Computed values

When a sheet of Sb2 Se2 Te1 is calculated with PBE, the theoretical lowest direct bandgap is 1.037 eV. We ran PBE0 on Ge13 Sn1 (space group Cm, no. 8) and found that its theoretical lowest direct bandgap is 0.271 eV. When γ-P3N5 (space group Imm2) (-3.6% biaxial strain in the (001) plane, other dimensions held) is calculated with HSE06@PBE, the theoretical lowest direct bandgap is 4.510 eV. When La3ScO6 (space group Cm) (on the lattice of La3YO6) is calculated with WC, the theoretical lowest direct bandgap is 3.564 eV. We ran PBEsol+SOC on a sheet of Al2SeS and found that its theoretical lowest direct bandgap is 2.598 eV. When Mg1 Pb4 Se3 Te2 (space group Cm, no. 8) (under +2.25% shear between [100] and [010]) is calculated with HSE06@PBE, the theoretical lowest direct bandgap is 1.273 eV. When W3MoTe8 (space group P-6m2) (+3% biaxial strain in the (0001) plane) is calculated with rev-vdW-DF2, the theoretical lowest direct bandgap is 0.675 eV. When a sheet of CdI2 is calculated with PBE, the theoretical lowest direct bandgap is 2.724 eV. When ilmenite NaSbO₃ (space group R3̄, no. 148) (+0.5% equibiaxial strain in (0001)) is calculated with HSE06, the theoretical lowest direct bandgap is 4.582 eV. In experiments on unstrained NaSbO3 (ilmenite, R-3), the band gap is 3.6 eV. We ran HSE06@PBE on Os1 S1 Sb1 (space group P2₁/c, no. 14) (+3% strain applied along the [100] axis) and found that its theoretical lowest direct bandgap is 1.904 eV. When unstrained Os1 S1 Sb1 (P21/c) is measured, the band gap is 1.2 eV (thermal gap, from data above 700 K, resistivity vs temperature). When In1 S1 (space group C2/m, no. 12) is calculated with r²SCAN, the theoretical lowest direct bandgap is 1.853 eV. As measured, In1 S1 (orthorhombic, Pnnm) has a smallest direct gap of 2.58 eV (single crystal, 10 K, optical absorption). When Mo4S7Se (space group P3m1) (-1.5% biaxial strain in the (0001) plane) is calculated with HSE06, the theoretical lowest direct bandgap is 2.055 eV. We ran PBE0 on Ge5Sn3 (space group P3m1) (-3.6% uniaxial strain along [0001]) (remark: doubtful: the step to a band edge, which was taken from another method's bands, may not hold here) and found that its theoretical lowest direct bandgap is 0.544 eV. When ordered WS₁.₇₅Se₀.₂₅ (space group Pm, no. 6) (-1.6% equibiaxial strain in (001)) is calculated with HSE06@PBE, the theoretical lowest direct bandgap is 1.735 eV. When galena (PbS) (space group Fm-3m) is calculated with GW (G0W0 from PBE), the theoretical lowest direct bandgap is 0.604 eV. In experiments on PbS (Fm-3m), the smallest direct gap is 0.41 eV (rocksalt, 300 K, direct). We ran r²SCAN+rVV10 on Cl4 Sn1 (space group P2/c, no. 13) ((001) in-plane biaxial strain of +2.4%, no out-of-plane cell relaxation) and found that its theoretical lowest direct bandgap is 2.931 eV. When O3 Sb2 (space group P4̄2₁c, no. 114) is calculated with HSE06@PBE, the theoretical lowest direct bandgap is 2.799 eV. Experimentally, O3 Sb2 (orthorhombic, Pccn) has an optical gap of 3.3 eV. We ran HSE06@PBE on a sheet of Bi4SeTe5 (+2% uniaxial strain along a shortest lattice vector) and found that its theoretical lowest direct bandgap is 1.658 eV. We ran HSE06 on Ag1 Co1 O2 (space group R3̄m, no. 166) (under +4.5% shear between [0001] and [112̄0]) and found that its theoretical lowest direct bandgap is 3.456 eV. We ran PBEsol on ordered ZnIn₀.₅Ga₁.₅O₄ (space group R3̄m, no. 166) and found that its theoretical lowest direct bandgap is 2.035 eV. When orthorhombic CaTiO3 (space group Pnma) (-1% biaxial strain in the (001) plane) is calculated with LAK, the theoretical lowest direct bandgap is 3.036 eV. Experiment gives unstrained CaTiO3 (orthorhombic perovskite, Pnma) a smallest direct gap of 3.5 eV (Gamma-Gamma, approximate). We ran revTPSS on ordered Sn₀.₂₅Ge₀.₇₅S₀.₂₅Se₀.₇₅ (space group Pm, no. 6) (at 1 GPa) and found that its theoretical lowest direct bandgap is 0.882 eV. When double perovskite Sr₂ZnWO₆ (space group P2₁/c, no. 14) is calculated with GLLB-SC, the theoretical lowest direct bandgap is 5.220 eV. We ran B3LYP on rock-salt KBr and found that its theoretical lowest direct bandgap is 5.882 eV. In experiments on it, the band gap is 7.5 eV. When ordered Mg₀.₅Zn₀.₅O (space group P6̄m2, no. 187) is calculated with HSE06, the theoretical lowest direct bandgap is 3.662 eV. In experiments on Mg0.5Zn0.5O (alloy, P63mc), the band gap is 4.5 eV (film). When ordered GaTe₀.₅Se₀.₅ (space group P6̄m2, no. 187) (at 4 GPa) is calculated with HSE06@PBE, the theoretical lowest direct bandgap is 1.029 eV. As measured, GaTe0.5Se0.5 (alloy, monoclinic, C2/m) has a band gap of 1.8 eV (nanostructure, photoluminescence). When ordered In₁.₅Ga₀.₅O₃ (space group R3, no. 146) (-0.8% equibiaxial strain in (0001)) is calculated with PBEsol, the theoretical lowest direct bandgap is 1.524 eV. When cubic perovskite KMgF3 (space group Pm-3m) (+1% biaxial strain in the (110) plane, other dimensions held) is calculated with MS2, the theoretical lowest direct bandgap is 7.621 eV. When YInAlN3 (space group I4mm) (at 7.5 GPa) is calculated with PBE0@PBE, the theoretical lowest direct bandgap is 2.877 eV. When Ba2 O6 Pb1 Zr1 (space group P4/mmm, no. 123) is calculated with HSE06@PBE, the theoretical lowest direct bandgap is 3.059 eV. We ran SCAN on wurtzite MgTe (-2% equibiaxial strain in (112̄0)) and found that its theoretical lowest direct bandgap is 3.097 eV. In the lab, unstrained MgTe (β, wurtzite, P63mc) shows a band gap of 3.49 eV (direct). We ran PBE on Hf1 Pt1 S2 Se2 (space group P3m1, no. 156) and found that its theoretical lowest direct bandgap is 1.217 eV.